{"formula": "scheelite-type YVO4", "sg": "I4_1/a, no. 88", "xc": "r2SCAN+D3(BJ)", "remark": "without LO-TO splitting", "highest zone-center phonon [cm-1]": 853, "expt.": "highest zone-centre phonon = 828 cm⁻¹ (Raman scattering)"}
{"formula": "RbCd2BO3Br2", "sg": "R32, no. 155", "case": "at the lattice parameters of RbZn2BO3Br2", "xc": "r2SCAN", "remark": "without LO-TO splitting", "highest zone-center phonon [cm-1]": 1320}
{"formula": "InGaBi2O8", "sg": "P-1, no. 2", "xc": "MACE-MPA-0 (machine-learned potential)", "remark": "without LO-TO splitting", "highest zone-center phonon [cm-1]": 646}
{"formula": "BeGaAlTe4", "sg": "I-4, no. 82", "case": "(001)-plane biaxial strain: +1.6%", "xc": "HISS+SOC", "remark": "without LO-TO splitting", "highest zone-center phonon [cm-1]": 450}
{"formula": "Mg6NbV2Pb3", "sg": "C2/m, no. 12", "xc": "PBEsol", "remark": "without LO-TO splitting", "highest zone-center phonon [cm-1]": 290}
{"formula": "In3GaAsSb3", "sg": "Pm, no. 6", "xc": "r2SCAN", "remark": "without LO-TO splitting", "highest zone-center phonon [cm-1]": 207}
{"formula": "TaB", "sg": "Cmcm", "xc": "PBEsol", "remark": "without LO-TO splitting", "highest zone-center phonon [cm-1]": 614}
{"formula": "rock-salt HfN", "sg": "Fm-3m", "case": "+1.8% shear strain between [001] and [110]", "xc": "PBEsol", "remark": "without LO-TO splitting", "highest zone-center phonon [cm-1]": 512}